With PET-OMAD-S (machine-learned potential), we obtain for Ag2Ga2GeO6 (C2/m, no. 12) (6 GPa) an atomic volume of 11.9 Å³/atom. Calculations on Na2S3 (sodium trisulfide) (Fdd2, no. 43) with HSE06 hybrid DFT yield an atomic volume of 26.8 Å³/atom. With DFT (PBEsol), we obtain for NbNi2Mg (P4/mmm, no. 123) a theoretical bandgap energy of 0.00 eV. With DFT (PBEsol), we obtain for MgPd5 (Cmmm, no. 65) (1.5 GPa) (remark: without LO-TO splitting) a highest-frequency Γ mode without LO–TO splitting of 277 1/cm. Calculations on Cu2CdZnO4 (I-42m) with HSE06 hybrid DFT yield an atomic volume of 11.1 Å³/atom. Calculations on MgTiCuIn (P4mm, no. 99) with DFT (PBEsol) yield a near-Fermi-level density of states (DOS, window half-width ≈ 0.2 eV) of 0.782 states/eV per atom, a ⟨vF⟩ of 2.692 10⁵ m/s, a modulus of rigidity (Hill average) of 42.39 GPa, a polycrystalline Young's modulus (Hill) of 108.5 GPa, an elastic constant C11 of 127.3 GPa and an elastic constant C12 of 59.72 GPa. Calculations on ordered CdSn0.5Si0.5P2 (I-4, no. 82) (biaxial ε∥ = +2.4%, (110) plane) with r2SCAN meta-GGA yield an E(ε) − E(0) of 11.33 meV per atom and a mean in-plane stress (negative in compression) of 3.178 GPa. Calculations on Zr8Fe3Ni (P422, no. 89) with BLYP yield a theoretical bandgap energy of 0.00 eV. Calculations on Ba2LaRuO6 (P-1) with PBEsol+SOC (remark: not the ground state) yield a magnetic moment per atom of 0.30 μB per atom. Calculations on Hf4GaPb (I422, no. 97) with r2SCAN+SOC yield an atomic volume of 21.2 Å³/atom. With r2SCAN+D4, we obtain for ordered Ba0.5Sr0.5O2 (Cmmm, no. 65) (under biaxial strain of +1% in the (100) plane, other dimensions fixed) an εs of 20.2. With PET-OMat-S (machine-learned potential), we obtain for YZrB4 (P6/mmm, no. 191) a heat of formation of -0.80 eV/atom. With DFT (PBEsol), we obtain for In5Al2P7 (R3m) a heat of formation of -0.29 eV/atom. Calculations on Fe3GaAl2 (P4/mmm) (-1.2% biaxial strain in the (001) plane) with HSE06 hybrid DFT yield a magnetic moment per atom of 1.28 μB per atom. Calculations on K2SnHfSe4 (P2/m, no. 10) (+1.12% [100]/[010] shear strain) with r2SCAN meta-GGA yield an E(ε) − E(0) of 0.350 meV per atom and a shear stress σs of 0.355 GPa. With HSE06 hybrid DFT, we obtain for Cd3Zn3SeTe5 (P3m1, no. 156) (1.5 GPa) a theoretical bandgap energy of 1.19 eV. With r2SCAN meta-GGA, we obtain for ordered Rb0.5Na0.5AlSi (P4mm, no. 99) an atomic volume of 25.1 Å³/atom. With DFT (PBEsol), we obtain for HfZr2Cu (P4/mmm) (remark: doubtful) a Drude plasma energy ħω_p along the c axis of 3.180 eV, an orientationally averaged ρλ figure of merit of 15.44 10⁻¹⁶ Ω m² and a product of resistivity and electron mean free path along the c direction of 20.52 10⁻¹⁶ Ω m². Calculations on SrYGa (I4/mmm, no. 139) with PET-OMAD-S (machine-learned potential) yield a bulk modulus B0 of 33 GPa. Calculations on ordered Mg0.5Cd0.5S0.5Se0.5 (P3m1, no. 156) (8 GPa) with HSE06 hybrid DFT yield an atomic volume of 22.9 Å³/atom. Calculations on rock-salt MgSe (Fm-3m) with DD-RSH-CAM yield a theoretical bandgap energy of 2.88 eV. In the lab, MgSe (zinc blende, F-43m) shows a band gap of 4.05 eV (300 K). Calculations on Zr3N2 (R-3m, no. 166) (uniaxially strained by +1.2% along [1-100]) with r2SCAN meta-GGA yield a cell length a of 3.292 Å, a lattice parameter c of 23.59 Å, a mass density of 6.838 g cm⁻³, a nearest-neighbor distance averaged over all atoms of 2.295 Å, a d_min(N–first shell) of 2.293 Å and a longest N–neighbour distance in the first coordination sphere of 2.321 Å. Calculations on B2 PdAl (Pm-3m, no. 221) (+1.12% [110]/[001] shear strain) with SCAN yield a near-Fermi-level density of states (DOS, window half-width ≈ 0.2 eV) of 0.298 states/eV per atom, a ⟨vF⟩ of 10.91 10⁵ m/s, an E(ε) − E(0) of 0.505 meV per atom and a shear stress σs of 1.076 GPa. With MS-PBEl, we obtain for Ti2RhPtGa2 (P-6m2) a near-Fermi-level density of states (DOS, window half-width ≈ 0.2 eV) of 0.596 states/eV per atom. With SOGGA, we obtain for TaNb2IrNi2 (I4/mmm, no. 139) a near-Fermi-level density of states (DOS, window half-width ≈ 0.4 eV) of 0.911 states/eV per atom and a Nb3IrNi2–Ta3IrNi2 mixing energy (P4/mmm endmembers as reference) of -1.632 meV per atom. With TPSSh, we obtain for GaAlBiSb (Cc, no. 9) (remark: doubtful: it includes the strain energy of another functional's geometry) a GaAlBi2–GaAlSb2 mixing energy (I-42d endmembers as reference) of 6.159 meV per atom. With SCAN+rVV10, we obtain for A15 Ti3Pt an atomic volume of 15.5 Å³/atom. In the lab, it shows a volume of 15.91 Å³/atom (diffraction). With optB88-vdW, we obtain for MnCo (Pmmn, no. 59) (in the MnIr lattice) a theoretical bandgap energy of 0.00 eV. Calculations on ordered Mg0.4Cd0.2Zn0.4O (R3m, no. 160) with r2SCAN meta-GGA yield a hole conductivity effective mass (directional harmonic mean) of 1.175 m₀. With r2SCAN meta-GGA, we obtain for KCu2BiCl6 (R-3, no. 148) (remark: doubtful) a hole conductivity effective mass (directional harmonic mean) of 3.056 m₀. With HSE06 hybrid DFT, we obtain for In2Te3 (indium(III) telluride) (R-3c, no. 167) (in the Sc2Te3 lattice) a theoretical bandgap energy of 0.00 eV. In experiments on unstrained In2Te3 (α, F-43m), the band gap is 1.2 eV (0 K). Calculations on LaTiIr2Ga (I-4m2) with HSE06 hybrid DFT yield an atomic volume of 19.2 Å³/atom.